| compound | symmetry | case | theory | theoretical VBM–CBM gap [eV] | experiment |
|---|---|---|---|---|---|
| Pb₄CdSSe₄ | I4̄m2 | - | HSE06 | 1.2 | - |
| laughing gas (N₂O) | Pnma | at 1 GPa | rVV10 | 5.5 | - |
| HgNa₄Sb₂ | R3̄m | - | PBEsol | 0.6 | - |
| palladium tetrafluoride (PdF₄) | Fdd2 | - | PBEsol | 0.8 | - |
| In₂Te | Cmcm | (100)-plane biaxial strain: +1% | HSE06 | 0.0 | - |
| Pt₂Ti₂Sr | I4/mmm | cell parameters taken from SrZr₂Pt₂ | HSE12s | 0.0 | - |
| GaY₂Te | R3̄m | - | WC | 0.0 | - |
| Cd₃Mg₂Te₅ | R3m | (101̄0) in-plane biaxial strain of -3%, no out-of-plane cell relaxation | HSE06 | 2.1 | Cd0.6Mg0.4Te (alloy, F-43m): band gap 2.35 eV (film, 5 K) |
| ScGa₃O₆ | R3̄ | - | HSE06 | 4.4 | - |
| TiZr₂O | C2/c | - | PBEsol+DMFT | 0.0 | - |
| In₂Al₅As₅Bi₂ | R3m | - | SCAN | 0.0 | - |
| Ta₃Ti₃C₄N₂ | P4mm | - | HISS | 0.0 | - |
| Cd₃ZnS₄ | I4̄2m | - | GW (G0W0 from r2SCAN) | 2.5 | - |
| SnHfO₄ | Cmmm | (001) in-plane biaxial strain of -4.5%, no out-of-plane cell relaxation | HSE06 | 4.8 | - |
| ZrTaNb2Ge2 | P4mm | - | r2SCAN+rVV10 | 0.0 | - |
| AlGaZn₂La | Imm2 | - | HSE12+SOC | 0.0 | - |
| AlGaInN₃ | P6₃mc | - | r2SCAN+D4 | 1.3 | - |
| GaIn₃P₃As | Pm | at 4 GPa | HSE06 | 1.5 | - |
| FrPtCl6 | R-3m | - | r2SCAN-L | 0.0 | - |
| LaSc5O9 | Cm | - | PBEsol | 3.1 | - |
| Li2SiS3 | Cmc21 | at 8 GPa | GW (G0W0 from HSE06) | 5.1 | - |
| In3GaAlN5 | R3m | +3% biaxial strain in the (10-10) plane, other dimensions held | HSE06 | 1.0 | - |
| Ga₂In₃P₅ | I4̄m2 | - | HSE06 | 1.7 | - |
| Zn₂CdS₃ | I4̄m2 | (001)-plane biaxial strain: +3% | HSE06 | 2.7 | - |